Computed values

ThNi3Pt2 (Amm2) was studied in DFT-r2SCAN, where its cell volume per atom equals 15.7 Å^3/atom.
Ba2TiTaO6 (Fm-3m) was studied in DFT-r2SCAN, where its cell volume per atom equals 13.3 Å^3/atom.
Li3LaCrN3 (R-3) was studied in DFT-r2SCAN, where its cell volume per atom equals 11.4 Å^3/atom.
Within DFT-PBE, Co (Fm-3m) is found to have a cell volume per atom of 10.9 Å^3/atom. When it is measured, the volume is 11.17 Å³/atom (diffraction).
MnPbAs (P4/nmm) was studied in DFT-r2SCAN, where its cell volume per atom equals 23.5 Å^3/atom.
Within DFT-r2SCAN, δ-Y2Si2O7 (Pnma) is found to have a cell volume per atom of 12.8 Å^3/atom. When Y2Si2O7 (C2/m) is measured, the volume is 12.92 Å³/atom (280 K, diffraction).
Within r²SCAN+rVV10, Si4BC4S (P3m1) is found to have a cell volume per atom of 11.0 Å^3/atom.
SrTi2O2F4 (I4/mmm) was studied in DFT-r2SCAN, where its cell volume per atom equals 12.5 Å^3/atom.